Crystal; Symmetry; Case; Method; Remark; Result; expt.
hafnium nitride (HfN); P63mc, no. 186; -; r2SCAN+SOC; -; "near-Fermi-level density of states (DOS, window half-width ≈ 0.2 eV) 0.676 states/eV per atom; average Fermi velocity 3.891 10⁵ m/s"; -
Sc-Hf-Nb compound ScHf2Nb; Pmm2, no. 25; -; MACE-MPA-0 (machine-learned potential); without LO-TO splitting; highest Γ-point phonon frequency 169 cm^-1; -
AlInAsP; Pmm2, no. 25; -; PET-OMat-S (machine-learned potential); -; incompressibility 63 GPa; -
zinc ruthenium phosphide (ZnRuP2); R3m, no. 160; -; PBEsol; -; volume per atom 18 Å^3/atom; -
zirconium molybdenum oxide (ZrMo2O8); -; sheet, +3.2% in-plane uniaxial strain perpendicular to the shortest lattice vector, other dimensions fixed; PBEsol; doubtful; hole conductivity effective mass (directional harmonic mean) 6.032 m_0; -
tetragonal LaOF; -; -; PBE; -; volume per atom 16 Å^3/atom; volume = 16.32 Å³/atom (diffraction)
LiBaTeF; P4/nmm, no. 129; -2.4% equibiaxial strain in (110); PBEsol; -; "unit-cell parameter a 4.460 Å; unit-cell parameter c 9.385 Å; calculated density 5.179 g/cm³; average distance from each atom to its closest neighbor 2.690 Å; d_min(Ba–first shell) 2.633 Å; largest Ba–ligand distance in the first coordination shell 2.633 Å"; -
TiSiO4; P-421m, no. 113; -; r2SCAN+D3(BJ)-ATM; -; "c13 184.4 GPa; c33 608.1 GPa; c44 170.0 GPa"; -
marshite (CuI); -; under 4 GPa pressure; PBE; -; volume per atom 26 Å^3/atom; CuI (F-43m) at ambient pressure: volume = 27.74 Å³/atom (diffraction)
NaSi2N3; Cmc21, no. 36; -2.4% [010] uniaxial strain; HSE06; -; theoretical minimum vertical band gap 5.898 eV; -
Al3AsSb2; P3m1, no. 156; +1.5% equibiaxial strain in (11-20); LDA (VWN); doubtful: it includes the strain energy of another functional's geometry; strain-induced change in total energy 16.31 meV/atom; -
tantalum tungsten niobium selenide (Ta2WNbSe8); P3m1, no. 156; -; PBE; doubtful; near-Fermi-level density of states (DOS, window half-width ≈ 0.4 eV) 0.527 states/eV per atom; -